Computed values

At the r2SCAN level, D022-TiGa3 (I4/mmm) (+1% biaxial strain in the (001) plane, other dimensions held) shows an electronic density of states near the Fermi level (within about 0.2 eV) of 0.350 states/eV per atom, a mean Fermi speed of 5.776 10⁵ m/s, a strain energy E_s of 2.867 meV atom⁻¹ and a mean in-plane stress σ_∥ (positive = tensile) of 2.859 GPa.
According to HSE06, calcium carbide-I has a calculated lowest direct bandgap of 3.665 eV.
According to PBEsol, NaCl-type scandium monosulfide (pressurized to 5 GPa) has a volume per atom of 16.3 Å3/atom. As measured, ScS (Fm-3m) at ambient pressure has a volume of 17.23 Å³/atom (diffraction).
At the WC level, cadmium selenide (CdSe) (Fm-3m) shows a mean Fermi speed of 4.290 10⁵ m/s.
According to PBEsol, chalcopyrite silver indium telluride has a volume per atom of 33.0 Å3/atom. In experiments on it, the volume is 33.02 Å³/atom (diffraction).
According to LDA, titanium (Ti) (Fm-3m) (under biaxial strain of +0.8% in the (111) plane) has a ρ_0λ within the basal plane of 5.155 10⁻¹⁶ Ω m² and a ρλ product along [001] of 5.427 10⁻¹⁶ Ω m².
According to PBEsol, MoCo2Al (P4/mmm) (at the lattice parameters of NbCo2Al) has an electrical resistivity at 300 K of 15.4 μΩ cm.
According to optB88-vdW, WSi (P-6m2) has a calculated electronic band gap of 0.00 eV.
According to GFN1-xTB (tight binding), CSi3 (Fmm2) (remark: doubtful: it relaxed to a cell whose proportions differ from the given one's by over 8%) has a volume per atom of 16.7 Å3/atom.
According to PBEsol, hcp Mg (P63/mmc) (remark: doubtful) has a mean Fermi speed of 10.37 10⁵ m/s.
According to PBEsol, TaRhCoAl (P4mm) (remark: doubtful) has an electron-phonon coupling strength λ of 0.557.
At the AM05 level, zinc-blende beryllium telluride shows a volume per atom of 22.2 Å3/atom.